Calculated properties

| Formula | Symmetry | System | Theory | Remark | Result | experiment |
|---|---|---|---|---|---|---|
| ZrNb2ReS8 | P3m1, No. 156 | (0001) in-plane biaxial strain of +1.6% | r²SCAN+D3(BJ) | - | frequency of the lowest Γ-point optical mode (negative values denote imaginary frequencies) 16.30 cm-1 | - |
| RbMgAuSe2 | Cmme, No. 67 | - | DFT-PBEsol | - | incompressibility 22 GPa | - |
| MoTa3 | Immm, No. 71 | 8 GPa | LDA (VWN)+SOC | - | N(E) within ~0.2 eV of EF 0.915 states/eV per atom; avg. Fermi velocity vF 4.648 10⁵ m/s | - |
| 1T-NbTe2 | P-3m1 | - | rev-vdW-DF2 | without LO-TO splitting | highest phonon wavenumber at q = 0 (without LO–TO splitting) 252 cm-1 | NbTe2 (monoclinic distorted 1T, C2/m): highest zone-centre phonon 254.1 cm⁻¹ (Raman spectroscopy) |
| MgPd3Co2 | P-3m1, No. 164 | - | PBEsol+SOC | - | N(E) within ~0.2 eV of EF 1.397 states/eV per atom; maximum site-projected spin moment 1.922 Bohr magnetons; magnitude of the largest atomic orbital magnetic moment 0.177 Bohr magnetons | - |
| Mg2WO5 | Cmcm, No. 63 | - | DFT-r2SCAN | - | a-axis length 3.803 angstrom; length of lattice vector b 10.06 angstrom; unit cell dimension c 10.01 angstrom; mass density 5.419 g/cc; average nearest-neighbor distance 1.926 angstrom | Mg2WO5 (monoclinic): density 5.6 g/cm³ |
| IrPd3 | Pm-3m | - | SevenNet-0 (machine-learned potential) | without LO-TO splitting | highest phonon wavenumber at q = 0 (without LO–TO splitting) 162 cm-1 | - |
| BaBi2O6 | P-31m, No. 162 | - | SevenNet-0 (machine-learned potential) | - | heat of formation -1.43 eV atom⁻¹ | - |
| Ca2ZnTe2S | Immm, No. 71 | - | DFT-PBEsol | - | heat of formation -1.24 eV atom⁻¹ | - |
| CsCdSbCl6 | P312, No. 149 | - | r²SCAN+D3(BJ)-ATM | - | calculated bandgap 3.83 eV | - |
| MgHfO3 | R3c, No. 161 | - | DD-RSH-CAM | - | calculated Eg (direct) 8.435 eV | - |
| In2Ga2AlP5 | Imm2, No. 44 | - | DFT-HSE06 | - | calculated Eg (direct) 2.266 eV; mh* (harmonic average over directions) 0.258 m0 | - |